First-principles data

GGA-PBEsol gives Mg3CdGe2Si2N8 [#1] a volume of 11.5 Å³ per atom.
GGA-PBEsol gives anti-CdI2-type disilver oxide (under biaxial strain of +1.5% in the (0001) plane) (remark: without LO-TO splitting) a top optical phonon of 323 cm⁻¹. As measured, unstrained Ag2O (Pn-3m) has a highest zone-centre phonon of 540 cm⁻¹ (powder, 300 K, far-infrared absorption).
PBE+D3(BJ) predicts that Zr3S2Se4 [P-3m1] has a volume of 23.5 Å³ per atom.
PET-MAD-S 1.6 (machine-learned potential) gives HgZnSeTe [#156] (in the unit cell of CdZnSeTe) (remark: without LO-TO splitting) a top optical phonon of 208 cm⁻¹.
GGA-PBE predicts that Hf3Zr2N5 [#71] has a density of states within about 0.2 eV of the Fermi level of 0.289 states/eV per atom.
r²SCAN predicts that NaH2N [#82] (pressure: 2 GPa) has a volume of 10.9 Å³ per atom. When NaH2N (Fddd) at ambient pressure is measured, the volume is 11.79 Å³/atom (diffraction).
GGA-PBEsol predicts that GeSi3C3Sn [#156] (pressure: 9 GPa) has a density of states within about 0.2 eV of the Fermi level of 0.182 states/eV per atom.
GGA-PBEsol gives ZrYAg6 [#166] (in the unit cell of ErYAg6) a density of states within about 0.2 eV of the Fermi level of 0.798 states/eV per atom.
r²SCAN gives hcp palladium [#194] (under biaxial strain of -2% in the (10-10) plane) (remark: doubtful) a mean Fermi velocity of 2.530 10⁵ m/s.
GGA-PBE predicts that LaRu3Si2 [#191] (biaxially strained by +4.5% in the (0001) plane, cell otherwise fixed) has a density of states within about 0.2 eV of the Fermi level of 0.896 states/eV per atom, an energy relative to the unstrained cell of 66.31 meV/atom and a mean in-plane stress, positive in tension of 12.31 GPa.
DFT-LDA predicts that Ba3W2O9 [#167] ([1-100], [0001] shear strain component = +2.25%) has a calculated band gap of 3.38 eV.
MACE-MPA-0 (machine-learned potential) predicts that PbSnSTe [#25] has a volume of 31.8 Å³ per atom.